First-principles data

hexagonal LaYH₆O₆ (P6̄, #174); LDA; calculated band gap 3.76 eV
zincblende mercury telluride, (110) surface plane, t_film = 9.4 Å; PBE; specific surface energy 0.10 J/m^2
orthorhombic SrSi (strontium monosilicide) (Cmcm, #63); LDA; cell volume per atom 26.0 Å3/atom; vs measured: volume 27.64 Å³/atom (diffraction)
monoclinic In₂Ga₄P₃As₃ (Cm, #8); PBE; mixing enthalpy with respect to Cm In₂PAs and Cm Ga₂PAs 16.95 meV/atom